At the optB88-vdW level, Na3As-type Na₃Sb shows a V/N of 29 Å3/atom. Experiment gives Na3Sb (P63/mmc) a volume of 29.48 Å³/atom (diffraction).